Computed values

rhombohedral In3Te4 (R-3m), Zr dopant on an In site (site 2 of 2), site fraction 1/12
functional: rev-vdW-DF2
density of states within about 0.4 eV of the Fermi level: 0.296 states/eV per atom

tetragonal TiCuGeSi(100) slab (P4/nmm), 10.8 Å thick film
functional: HSE
work function: 4.6 eV

cubic AgAuSn (F-43m), neutral Sn vacancy, 24-site supercell
functional: HSE
density of states within about 0.4 eV of the Fermi level: 0.366 states/eV per atom

cubic HfNiGe(110) slab (F-43m), 12.3 Å thick film
functional: HSE03
calculated band gap: 0.3 eV

CdZn2HgSe3Te (Cm)
functional: GGA-PBEsol
formation energy: -0.4 eV/atom

ScZr2Co, (100) film, about 9 Å thick (on the ordered crystal's own axes), with Fe for the outermost Co
functional: r²SCAN
net magnetic moment: 0.2 μB/atom

ullmannite-type IrBiSe
functional: GGA-PBEsol
calculated band gap: 0.6 eV

tetragonal ScZrGe (P4/nmm)
functional: rev-vdW-DF2
remark: doubtful: it includes the strain energy of another functional's geometry
formation energy: -0.7 eV/atom

orthorhombic CoNi(010) slab (Pnma), 7.9 Å thick film
functional: PBEsol+DMFT
largest lasting moment of a d shell in the paramagnet: 1.368 μB
largest instantaneous moment of a d shell: 1.790 μB
mass enhancement of the quasiparticles: 3.143

α-cristobalite silica(101) slab (P4_12_12), 4.1 Å thick film
functional: GW (G0W0@r²SCAN)
remark: doubtful
calculated smallest direct gap: 10.04 eV
experiment: bulk SiO2 (P42/mnm): optical gap 8.75 eV (single crystal, 290 K, optical absorption threshold)

BeGaAlSe4 (I-4), Pb substituting for Al, 1 in 8
functional: r²SCAN+D3(BJ)
remark: doubtful: it includes the strain energy of another functional's geometry
substitution energy: 2.6 eV

monoclinic Au6In2Sn (C2/m)
functional: r²SCAN
density of states within about 0.4 eV of the Fermi level: 0.319 states/eV per atom

orthorhombic Zr3SiN (Cmcm)
functional: HSEsol
calculated band gap: 0.0 eV

tetragonal FePd7 (I4/mmm), neutral Fe antisite on the Pd site (next to 4 Fe and 8 Pd), 32-site supercell
functional: GGA-PBEsol
mean outward shift of the defect site's first shell of neighbours: -0.032 Å
largest shift of a host atom: 0.055 Å

cubic ScIrBi(110) slab (F-43m), 6.8 Å thick film
functional: GGA-PBEsol
calculated band gap: 0.0 eV

TaPt (P4/mmm), (101) surface, 18.4 Å film
functional: r²SCAN+SOC
surface energy: 2.4 J/m2